Calculated properties

Formula	Symmetry	System	Functional	Remark	Result	measured
Pb2TiHfO6	Pmm2	-	MACE-MPA-0 (machine-learned potential)	-	formation energy -2.6 eV/atom	-
SrLa	R-3m	-	DFT (LDA)	-	volume 39 Å³/atom	-
HfTaGe2	No. 123	-	DFT-PBEsol	-	density of states within about 0.2 eV of the Fermi level 0.494 states/eV per atom; mean Fermi velocity 5.083 10⁵ m/s; shear modulus (Hill average) 62.44 GPa; Young's modulus (Hill average) 163.9 GPa; elastic constant C11 226.3 GPa; elastic constant C12 169.0 GPa	-
ZrO2	P42/nmc	-	DFT-PBEsol	-	energy relative to the fluorite structure -21.37 meV/atom	-
wurtzite zinc sulphide	No. 186	-	GW (G0W0@PBE)	-	theoretical smallest direct gap 3.170 eV	band gap = 3.91 eV (2H, 2 K, gap at Gamma)
Ga2NAs	No. 160	-	DFT (LDA)	-	density of states within about 0.2 eV of the Fermi level 0.171 states/eV per atom; mean Fermi velocity 4.840 10⁵ m/s	-
ordered In0.5Sc0.5N	No. 8	in the InGaN2 lattice	DFT-PBE	-	theoretical smallest direct gap 2.081 eV	-
cubic CsPbF3	Pm-3m	-	DFT-PBE	-	hole mass (harmonic mean over directions) 0.332 m_e	-
GeTiO3	No. 38	-	DFT-PBE	-	formation energy -2.2 eV/atom	-
CdZn5O6	No. 156	-	MACE-MPA-0 (machine-learned potential)	-	elastic constant C44 27.15 GPa; Poisson's ratio (Hill average) 0.370; longitudinal speed of sound in a polycrystal 5.363 km/s; transverse speed of sound in a polycrystal 2.435 km/s; elastic Debye temperature 346.7 K	-
Pt3Cd7	No. 229	-	PET-OMAD-S (machine-learned potential)	-	longitudinal speed of sound in a polycrystal 3.174 km/s; transverse speed of sound in a polycrystal 1.228 km/s; elastic Debye temperature 151.3 K	-
PbZnSTe	No. 123	-	optB88-vdW	-	volume 27 Å³/atom	-
ordered Sn0.75Ge0.25O2	No. 10	-	rigid-ion Morse (force field)	-	volume 11 Å³/atom	-
Pt3NiCu8	No. 47	under uniaxial strain of -0.75% in the [100] direction	r2SCAN+rVV10	-	density of states within about 0.4 eV of the Fermi level 0.547 states/eV per atom	-
Co3ZnC	Pm-3m	-	DFT-r2SCAN	doubtful	volume 11 Å³/atom	-
ordered In0.5Sc0.25Al0.25N	No. 82	in the In2GaAlN4 lattice	DFT-r2SCAN	-	mean distance to the nearest neighbour 1.954 Å; mean distance from the Sc site to its 4 nearest neighbours 2.056 Å	-
Cu2AgSn	No. 225	(001)-plane biaxial strain: +0.75%	WC	-	volume 15 Å³/atom	-
TaMo3S4Se4	P3m1	-1% biaxial strain in the (0001) plane	GFN1-xTB (tight binding)	doubtful: it relaxed to a cell whose proportions differ from the given one's by over 8%	density of states within about 0.4 eV of the Fermi level 0.271 states/eV per atom; energy relative to the unstrained cell 2.012 meV/atom; mean in-plane stress, positive in tension -1.750 GPa	-
LaYAl2O6	No. 155	(0001)-plane biaxial strain: +1.2%	DFT-PBEsol	-	volume 11 Å³/atom	-
Fe2Co3Pt3	No. 99	under uniaxial strain of +0.5% in the [100] direction	EAM (force field)	-	volume 12 Å³/atom	-
Pt2PdNiGe4	No. 6	-	DFT-r2SCAN	-	density of states within about 0.2 eV of the Fermi level 0.265 states/eV per atom	-
β-germanium nitride	-	(0001)-plane biaxial strain: +3%	MACE-MPA-0+D3(BJ) (machine-learned potential)	-	energy relative to the unstrained cell 23.52 meV/atom; mean in-plane stress, positive in tension 9.796 GPa	-
ordered Mg0.125Cd0.875O	No. 156	-	DFT-PBE	-	formation energy -1.2 eV/atom	-
GaVC2	No. 156	-	DFT-PBEsol	-	formation energy 0.5 eV/atom	-
HfWSiC	Pmmm	-	DFT-PBE	-	elastic Debye temperature 323.6 K	-
ordered Hf0.4Zr0.6N	No. 166	-	PET-MAD-S 1.6 (machine-learned potential)	-	shear modulus (Hill average) 131.2 GPa; Young's modulus (Hill average) 327.0 GPa; elastic constant C11 379.8 GPa; elastic constant C12 113.6 GPa; elastic constant C13 150.6 GPa; elastic constant C33 341.1 GPa	-
LiLaBi2O7	No. 119	-	DFT-r2SCAN	doubtful	density of states within about 0.4 eV of the Fermi level 0.078 states/eV per atom	-
TiCrN2	P4/mmm	-	MACE-MPA-0 (machine-learned potential)	-	formation energy -1.1 eV/atom	-
ordered LiTa0.5Nb0.5O3	No. 146	(0001)-plane biaxial strain: +1.2%	DFT-PBE	-	theoretical smallest direct gap 4.090 eV	-
InGaO3	No. 148	under uniaxial strain of -1.6% in the [1-100] direction	DFT-PBE	doubtful	mean transverse strain 0.582 %	-
Hf3Nb3Al2C4	P3m1	at 8 GPa	DFT-r2SCAN	-	change in volume -3.870 %	-
Ba2YInSe5	Cmc21	+3% biaxial strain in the (001) plane	DFT-r2SCAN	-	volume 31 Å³/atom	unstrained Ba2YInSe5 (Cmc21): volume = 29.37 Å³/atom (153 K, diffraction)